Crystal  Space group  Case  Method  Remark  Result  lab value
silicon dioxide  C2/m  C replacing O (site 8 of 8), 1/24 substitution  SCAN+rVV10  -  net spin moment of the cell 2 μB; largest spin moment on one atom 0.875 μB  -
Zr$_2$NiZn$_3$ intermetallic  P6$_3$/mmc  (10$\bar{1}$0) facet, slab thickness = 8.8 Å  DFT (PBEsol)  -  net magnetic moment 0.17 μB per atom  -
Ru$_5$Ni intermetallic  R32  (10$\bar{1}$0) facet, slab thickness = 4.0 Å  DFT (PBEsol)  -  surface energy 3.40 J/m²  -
monoclinic Sr$_2$CaWO$_6$  -  -  PBEsol0  -  calculated widest gap near the Fermi level 5.440 eV; calculated gap between filled and empty levels 5.440 eV  optical gap 3.6 eV (at room temperature, from the onset of optical absorption)
CdSn$_2$S$_3$ (cadmium tin sulfide)  Imm2  sheet, 2-layer stack  mBEEF  -  calculated band gap 0.88 eV  -
Ca$_2$Pd$_6$Sb (calcium palladium antimonide)  C2/m  Au replacing Pd (10-fold site), 1/24 substitution  HSE06 hybrid DFT  -  density of states within about 0.4 eV of the Fermi level 0.375 states/eV per atom  -
Y4Rh2Au  R-3m  (10-11) surface, 12.4 Å film  r2SCAN meta-GGA  -  mean distance to the nearest neighbour 2.824 Å; distance between the film's outermost nuclei 11.34 Å; shortest distance between two atoms 2.705 Å  -
ScHfAu$_4$ intermetallic  P4/mmm  (110) facet, slab thickness = 5.0 Å  HSE06 hybrid DFT  -  calculated band gap 0.00 eV  -
ordered Mg$_{2.5}$Zn$_{0.5}$Ga$_2$  P4/mmm  (110) facet, slab thickness = 4.7 Å  DFT (PBEsol)  -  surface energy 0.73 J/m²  -
LaCuCoP$_2$ (lanthanum copper cobalt phosphide)  I$\bar{4}$m2  (100) facet, slab thickness = 7.9 Å  DFT-LDA  -  work function 4.12 eV  -
Hf$_2$Zr$_3$Sb$_3$ (hafnium zirconium antimonide)  P6$_3$/mcm  neutral Sb-on-Zr antisite defect, 32-site supercell  DFT (PBEsol)  -  density of states within about 0.4 eV of the Fermi level 0.638 states/eV per atom  -
anti-ReO3 cuprous nitride  -  Cr replacing Cu, x_Cr = 8.33%  HSE06 hybrid DFT  doubtful: differences from other cells or methods may come from unequal k-meshes, smearings or other settings  largest spin moment on one atom 3.969 μB  -